Calculated properties

compound & space group & case & method & remark & result & experiment \\
\hline
Cs$_3$RbF$_4$ & #65 & - & PBE & doubtful & hole effective mass (harmonic mean over directions) 2.132 mₑ & - \\
InGaPSb & #25 & +1.6% biaxial strain in the (010) plane & PBEsol & - & maximum distance from Sb to its first-shell neighbors 2.785 Å; (010) out-of-plane strain -0.932 % & - \\
RuCuHg$_2$ & #123 & on the lattice of CoCuHg2 & PBE & - & net magnetization 0.19 μ_B/atom & - \\
SnWO5 & I4mm & - & PBEsol & doubtful & electron band mass 1.08 mₑ & - \\
CdZn & Fd-3m & - & r2SCAN & without LO-TO splitting & highest optical phonon frequency at Γ 119 cm⁻¹ & - \\
B$_3$AsSb$_2$ & #119 & - & MACE-MPA-0 (machine-learned potential) & - & atomic volume 16.9 A^3/atom & - \\
Na$_2$ClBr & #166 & - & SevenNet-0 (machine-learned potential) & - & bulk modulus K 21 GPa & - \\
Al$_2$B$_3$N$_3$P$_2$ & #8 & at 10 GPa & LDA & - & hole effective mass (harmonic mean over directions) 0.450 mₑ & - \\
4H-germanium & #194 & +1.5% biaxial strain in the (0001) plane & r2SCAN & - & atomic volume 23.4 A^3/atom & unstrained Ge (Fd-3m): volume 22.63 Å³/atom (diffraction) \\
NbMoN$_2$ & #187 & on the lattice of HfMoN2 & PBEsol & - & electronic DOS in a window of about ±0.2 eV centered on the Fermi energy 0.469 states/eV per atom; ⟨v$_F$⟩ 3.815 10⁵ m/s & - \\
Sn & Ia-3 & -1% uniaxial strain along [001] & PET-MAD-S 1.6 (machine-learned potential) & - & strain energy 0.538 meV atom⁻¹; uniaxial stress σ (positive in tension) -0.542 GPa & - \\
orthorhombic tridymite (SiO2) & C2221 & +1.5% biaxial strain in the (001) plane, other dimensions held & MACE-MPA-0 (machine-learned potential) & - & strain energy 1.441 meV atom⁻¹; average in-plane normal stress (+ tensile, − compressive) 0.976 GPa & - \\
Pt$_2$MnGa & #225 & - & PET-OMat-S (machine-learned potential) & - & lowest Γ-point phonon frequency excluding acoustic modes (imaginary reported as negative) 69.08 cm⁻¹ & - \\
Al$_2$AsSb & #115 & - & PBE & - & computed direct band gap 0.692 eV & - \\
InB$_2$N$_3$ & - & 2D sheet, +3% uniaxial strain in its plane, at right angles to a shortest lattice vector & LDA & - & conduction band minimum below the vacuum level 2.30 eV & - \\
RuCoPtNi & Pmmm & - & PBE & doubtful & ΔE$_f$ 0.09 eV per atom & - \\
LiLa$_4$AgO$_8$ & #65 & - & LDA & - & ΔE$_f$ -3.00 eV per atom & - \\
AlBNAs & #187 & - & PBE+D3(BJ) & - & lowest Γ-point phonon frequency excluding acoustic modes (imaginary reported as negative) -59.04 cm⁻¹ & - \\
E-phase TiNiSi & - & -1% biaxial strain in the (010) plane & SevenNet-l3i5 (machine-learned potential) & - & strain energy 1.530 meV atom⁻¹; average in-plane normal stress (+ tensile, − compressive) -1.887 GPa & - \\
orthorhombic LuCeMgGe2 & Cmmm & - & PBE & - & net magnetization 0.11 μ_B/atom & - \\
PtCu$_3$Al$_8$ & #21 & -2% biaxial strain in the (100) plane & RPBE & - & electronic DOS in a window of about ±0.4 eV centered on the Fermi energy 0.387 states/eV per atom & - \\
Heusler TiCo$_2$Sn & - & - & PBEsol & doubtful: the average over energy may be far from the value at the Fermi level itself, and can even change the other way & spin polarization near E$_F$ 41.49 % & - \\
As2Se3 & - & sheet, +2.4% uniaxial strain in its plane, at right angles to a shortest lattice vector, other dimensions held & PBE & - & valence band maximum below the vacuum level 5.19 eV & - \\
15R-silicon carbide & - & +1.5% biaxial strain in the (0001) plane, other dimensions held & PBEsol & - & hole effective mass (harmonic mean over directions) 0.505 mₑ & unstrained SiC (alpha, wurtzite, P63mc): hole mass 1 m_e (300 K) \\